Simulation summary

Fe2Co2Al (I4/mmm) | DFT (r2SCAN) | largest atomic moment 2.92 μB | magnetisation 1.64 T | size of the spin polarisation at Fermi level 4 % | lead of parallel spins over the best other order 6 meV per magnetic atom
FePd7 (Fm-3m, #225) | DFT (r2SCAN) | largest atomic moment 3.62 μB | magnetisation 0.60 T | size of the spin polarisation at Fermi level 76 % | lead of parallel spins over the best other order 74 meV per magnetic atom
Ba7PdTa16O48 (P31m, #157) | B3LYP (remark: the magnetic order is undecided) | largest atomic moment 1.26 μB | magnetisation 0.02 T
FeMoO4Cl (P4/nmm, #129) | r²SCAN+U+rVV10 | largest atomic moment 3.93 μB | magnetisation 0.00 T | lead of parallel spins over the best other order -38 meV per magnetic atom
SrIr2O6 (P-31m, #162) | DFT (r2SCAN) (remark: the magnetic order is undecided) | largest atomic moment 0.72 μB | magnetisation 0.00 T
CuAlCr4S8 (F-43m, #216) | DFT (r2SCAN) | largest atomic moment 2.74 μB | magnetisation 0.00 T | lead of parallel spins over the best other order -3 meV per magnetic atom [experimental value: ordered moment 2.2 μB (for Cr, 2 K, powder neutron diffraction)]
Gd2NiRu3 (R-3m, #166) | DFT (r2SCAN) | largest atomic moment 7.16 μB | magnetisation 1.53 T | size of the spin polarisation at Fermi level 17 % | lead of parallel spins over the best other order 22 meV per magnetic atom
MnSnTeO6 (P321, #150) | r²SCAN+U (remark: the magnetic order is undecided) | largest atomic moment 4.23 μB | magnetisation 0.18 T | lead of parallel spins over the best other order -4 meV per magnetic atom [experimental value: ordered moment 5.1 μB (chiral trigonal, MnSb2O6 type, for Mn, 3 K, neutron powder diffraction), saturation moment per atom 0.5444 μB (chiral trigonal, MnSb2O6 type, powder, 2.5 K, pulsed-field magnetisation)]
Ta2Cr2C3 (C2/m, #12) | DFT (r2SCAN) | largest atomic moment 1.32 μB | magnetisation 0.00 T | size of the spin polarisation at Fermi level 0.00 % | lead of parallel spins over the best other order -55 meV per magnetic atom
Rb16Hg7PdF32 (P4/mmm, #123) | r²SCAN0 (remark: the magnetic order is undecided) | largest atomic moment 1.48 μB | magnetisation 0.02 T
Sr2VCl6 (P321) | DFT (r2SCAN) (remark: the magnetic order is undecided) | largest atomic moment 2.50 μB | magnetisation 0.04 T | lead of parallel spins over the best other order 0.0 meV per magnetic atom
LiNbO3-type FeScO3 | DFT (r2SCAN) | largest atomic moment 3.76 μB | magnetisation 0.00 T | lead of parallel spins over the best other order -237 meV per magnetic atom [experimental value: ordered moment 3.71 μB (for Fe, 5 K, neutron powder diffraction)]
Mn2NbS6 (C2/m) | r²SCAN+rVV10 (remark: the magnetic order is undecided) | largest atomic moment 2.67 μB | magnetisation 0.00 T | size of the spin polarisation at Fermi level 0.00 % | lead of parallel spins over the best other order -1 meV per magnetic atom
Zr4AlN2 (P63/mmc, #194) | DFT (r2SCAN) (remark: the magnetic order is undecided) | largest atomic moment 0.07 μB | size of the spin polarisation at Fermi level 30 %
Sc8CoCu2 (C2/m, #12) | DFT (r2SCAN) | largest atomic moment 1.14 μB | magnetisation 0.04 T | size of the spin polarisation at Fermi level 56 % | lead of parallel spins over the best other order 15 meV per magnetic atom
Ni3AlO6 (P-3m1, #164) | DFT (r2SCAN) (remark: the magnetic order is undecided) | largest atomic moment 1.61 μB | magnetisation 0.29 T | size of the spin polarisation at Fermi level 88 % | lead of parallel spins over the best other order 0.0 meV per magnetic atom
Mg8AgBe7Si16P32 (I-4, #82) | DFT (r2SCAN) (remark: the magnetic order is undecided) | largest atomic moment 0.09 μB | magnetisation 0.01 T
Ti3W (P4/mmm) | DFT (r2SCAN) | largest atomic moment 0.79 μB | magnetisation 0.00 T | size of the spin polarisation at Fermi level 0.00 % | lead of parallel spins over the best other order -40 meV per magnetic atom
Sr7SnW16O48 (Cm, #8) | r²SCAN+U | largest atomic moment 0.46 μB | magnetisation 0.18 T | lead of parallel spins over the best other order 4 meV per magnetic atom
Li16Fe8CrB7O32 (C2, #5) | hybrid DFT (HSE06) (remark: the magnetic order is undecided) | largest atomic moment 3.80 μB | magnetisation 0.13 T
KBaGdMo3O12 (C2) | DFT (r2SCAN) (remark: the magnetic order is undecided) | largest atomic moment 6.89 μB | magnetisation 0.00 T | lead of parallel spins over the best other order 0.0 meV per magnetic atom
Lu4MnS7 (Cm, #8) | DFT (r2SCAN) | largest atomic moment 4.34 μB | magnetisation 0.00 T | lead of parallel spins over the best other order -10 meV per magnetic atom
CuAl2-type FeGe2 | revTPSS | largest atomic moment 1.42 μB | magnetisation 0.00 T | size of the spin polarisation at Fermi level 0.00 % | lead of parallel spins over the best other order -26 meV per magnetic atom [experimental value: ordered moment 1 μB (for Fe, 4.2 K, approximate)]
double perovskite Ba2MnMoO6 (Fm-3m, #225) | DFT (r2SCAN) | largest atomic moment 4.13 μB | magnetisation 0.00 T | lead of parallel spins over the best other order -23 meV per magnetic atom [experimental value: ordered moment 4.04 μB (cubic rock-salt-ordered double perovskite, powder, for Mn, neutron diffraction)]
AgRu(SO4)2 (C2/m) | DFT (r2SCAN) | largest atomic moment 0.62 μB | magnetisation 0.00 T | lead of parallel spins over the best other order -16 meV per magnetic atom
ScTi2O5 (Cc, #9) | r²SCAN+U | largest atomic moment 0.62 μB | magnetisation 0.13 T | lead of parallel spins over the best other order 1 meV per magnetic atom
SrMo4O12 (Im-3m, #229) | r²SCAN+U | largest atomic moment 0.10 μB | magnetisation 0.03 T | size of the spin polarisation at Fermi level 5 %
Mn7As10O18Br8 (P-1) | r²SCAN+U+rVV10 (remark: the magnetic order is undecided) | largest atomic moment 4.25 μB | magnetisation 0.07 T | lead of parallel spins over the best other order -3 meV per magnetic atom
Cr8TiMo7F48 (R-3, #148) | r²SCAN+U | largest atomic moment 2.39 μB | magnetisation 0.06 T | lead of parallel spins over the best other order -7 meV per magnetic atom
RaMn2P2 (I4/mmm, #139) | DFT (r2SCAN) | largest atomic moment 3.75 μB | magnetisation 0.00 T | lead of parallel spins over the best other order -509 meV per magnetic atom
CePt4B (P6/mmm, #191) | DFT (r2SCAN) (remark: the magnetic order is undecided) | largest atomic moment 0.91 μB | magnetisation 0.11 T | size of the spin polarisation at Fermi level 61 %
inverse spinel MgFe2O4 (P4122, #91) | r²SCAN+U | largest atomic moment 3.93 μB | magnetisation 0.00 T | lead of parallel spins over the best other order -220 meV per magnetic atom [experimental value: MgFe2O4 (magnesioferrite, Fd-3m): saturation magnetisation 0.138 T; MgFe2O4 (spinel, Fd-3m): ordered moment 2.48 μB (for Fe, Fe3+ on octahedral B site, 14 mol% Mg on A sites, neutron diffraction)]